First-principles data

perovskite VYO$_3$ (Pnma, #62) | HSE06 | enthalpy of formation: -3.3 eV/atom
RhMg$_2$Sr (Cmcm, #63), neutral Mg-site vacancy ($\mathrm{V_{Mg}}$) | r²SCAN | net moment change per monovacancy (ΔM$_{vac}$): 0.00 μB
cuprous oxide (Pn$\bar{3}$m, #224) | HSEsol | net magnetic moment μ: 0.0 μB/atom
Zn$_{11}$Rh$_{18}$B$_8$ (P4/mbm, #127) | r²SCAN | enthalpy of formation: -0.5 eV/atom
strontium thioaluminate (Fddd, #70), temperature: 1200 | PET-MAD, by classical dynamics at 300 K | linear expansion coefficient α at 300 K from uMLIP molecular dynamics: 13.9 ppm/K
titanium phosphide (10$\bar{1}$2) surface (P6$_3$/mmc, #194) | r²SCAN | surface formation energy: 1.7 J/m^2
Zn$_2$Pd$_3$Y (P6$_3$/mmc, #194) | r²SCAN | enthalpy of formation: -0.7 eV/atom
Na4Ge2Te5 (P-1) | r2SCAN+rVV10 | atomic volume: 30 Å³/atom [expt.: volume 31.18 Å³/atom (diffraction)]
Li2CuSn (F-43m) | r²SCAN | G: 38 GPa | Young's modulus (Y): 93 GPa
magnesium chromate (110) surface (C2/m, #12), spin-unpolarized | r²SCAN | ionization energy: 7.2 eV
Zn$_5$Sr (101) surface (Pnma, #62) | r²SCAN | ΔE$_{ads}$ of undissociated CH$_4$ at the r²SCAN level: -0.20 eV
InGd$_3$N (100) surface (Pm$\bar{3}$m, #221) | RPBE (remark: on the Gd2N side of (100), next to Gd) | DFT-RPBE energy of side-by-side N$_2$ dissociation products: -2.80 eV
CdMg$_3$Se$_4$ (P$\bar{4}$3m, #215) | DD-r2SCANH with spin-orbit coupling | calculated band-gap energy: 3.7 eV
SnTiNi$_2$ (110) surface (Fm$\bar{3}$m, #225) | r²SCAN (remark: on (110), with the saddle 0.43 eV below the gas) | NH$_3$ dissociation barrier starting from the gas-phase molecule at the r2SCAN level: 0.00 eV
Mg2ZnO3 (P-3m1) | r2SCAN+rVV10 | CBM effective mass: 0.35 mₑ
SrLa2Se4 (I-42d), (100) surface | the study of adsorption in HSE06 (starting from r2SCAN's structures) | S adsorption energy (HSE06): 0.04 eV